Formula & Symmetry & System & Theory & Remark & Electron work function [eV] & experiment \\
\hline
orthorhombic Nb$_2$TaCN$_2$ & No. 44 & (010) surface plane, 8.8 Å thin film & DFT (LDA) & - & 3.6 & - \\
orthorhombic AuCa$_3$ & No. 62 & (010) surface plane, 4.9 Å thin film & DFT-PBEsol & - & 2.6 & - \\
orthorhombic CGeSi$_4$ & No. 44 & (100) surface plane, 5.4 Å thin film & DFT-PBEsol & - & 4.9 & - \\
monoclinic Ta$_3$Ge$_4$Si$_2$ & No. 5 & (001) surface plane, 20.0 Å thin film & DFT-PBEsol & - & 4.4 & - \\
ScBN2 & C2/m & (001) surface, 14.6 Å film & DFT-PBE & - & 4.3 & - \\
hexagonal AuScGe & No. 186 & (11-20) surface plane, 6.5 Å thin film & DFT-r2SCAN & - & 4.4 & - \\
α-lithium metaaluminate & - & (10-10) surface plane, 8.2 Å thin film & PBEsol+D3 & - & 6.0 & - \\
Cu$_2$Ni & - & (010) thin film, roughly 7 Å in thickness, outermost Cu sites occupied by Ag & DFT-PBE & - & 4.6 & - \\
Li2PdGa & F-43m & (110) surface, 12.8 Å film & DFT (LDA) & - & 4.0 & - \\
body-centered cubic tantalum metal & - & (110) surface plane, 11.6 Å thin film & DFT-PBEsol & - & 4.8 & work function = 4.8 eV (bcc, single crystal, (110) face, thermionic emission) \\
orthorhombic Sn$_4$Pt & No. 68 & (001) surface plane, 6.4 Å thin film & DFT-r2SCAN & - & 4.2 & Sn4Pt (orthorhombic Sn4Pt, Ccce): work function = 4.7 eV (film, (010) face, photoemission secondary electron cut-off) \\
hexagonal SmTe (samarium monotelluride) & No. 194 & (10-10) surface plane, 3.8 Å thin film & DFT (LDA) & - & 3.6 & - \\
orthorhombic NbVS$_4$ & No. 65 & (010) surface plane, 8.3 Å thin film & DFT-PBEsol & - & 5.5 & - \\
tetragonal AgTi & No. 129 & (110) surface plane, 4.0 Å thin film & DFT-r2SCAN & - & 3.9 & - \\
L10 FeNi & No. 123 & (110) surface plane, 7.0 Å thin film & DFT-PBEsol & - & 4.7 & - \\
hexagonal HgS (mercuric sulfide) & No. 186 & (10-10) surface plane, 10.8 Å thin film & DFT (LDA) & - & 5.1 & - \\
La2CoNi & R3m & (11-20) surface, 6.0 Å film & DFT-PBEsol & doubtful: the cell's symmetry or starting geometry may have kept it from a lower structure & 2.4 & - \\
monoclinic YCI & No. 12 & two-dimensional crystal, 2 ML & rev-vdW-DF2 & - & 4.6 & - \\
layered LiMoO2 & R-3m & (11-20) surface, 8.3 Å film & DFT-PBEsol & - & 3.3 & - \\
face-centered cubic platinum & - & (001) surface plane, 7.9 Å thin film & DFT-PBE & - & 5.7 & Pt (fcc, Fm-3m): work function = 5.65 eV (298 K) \\
hexagonal TiN (titanium mononitride) & No. 194 & (10-10) surface plane, 7.6 Å thin film & DFT-PBEsol & - & 3.3 & TiN (Fm-3m): work function = 3.75 eV \\
Al5Ga3Te4Se4 & - & neutral Ga-on-Se antisite (site 1 of 3) in a sheet, 32-atom cell & DFT-PBE & doubtful & 4.2 & - \\
orthorhombic Cd$_3$SSe$_2$ & No. 71 & (001) surface plane, 5.9 Å thin film & DFT-r2SCAN & - & 5.1 & - \\
ordered Ge$_{0.5}$Si$_{0.5}$P & - & point defect $\mathrm{Se_{P}}$ (site 5 of 6) in a sheet, 16.7% Se doping & r2SCAN+rVV10 & doubtful & 4.1 & - \\
trigonal Sn$_4$Cu$_3$Au & No. 164 & (10-10) surface plane, 3.7 Å thin film & DFT-PBE & - & 4.3 & - \\
rhombohedral TaTiCN & No. 160 & (11-20) surface plane, 6.1 Å thin film & DFT-r2SCAN & - & 3.8 & - \\
orthorhombic tungsten diphosphide & - & (010) surface plane, 16.8 Å thin film & DFT-PBE & - & 4.9 & - \\
MgO (magnesia) & - & (001) thin film, roughly 8 Å in thickness, outermost Mg sites occupied by Cu & DFT (LDA) & - & 5.7 & - \\
trigonal HfSeTe & No. 156 & two-dimensional crystal, 3 ML & DFT (LDA) & doubtful & 5.2 & - \\
MnSb (manganese antimonide) & - & (10-10) thin film, roughly 10 Å in thickness, outermost Sb sites occupied by Bi & DFT-PBEsol & - & 4.3 & - \\
trigonal Al$_3$Pt$_2$ & No. 164 & (0001) surface plane, 10.5 Å thin film & optB86b-vdW & - & 4.2 & - \\
tetragonal NbTiO$_4$ & No. 119 & (100) surface plane, 5.9 Å thin film & DFT-r2SCAN & - & 3.6 & - \\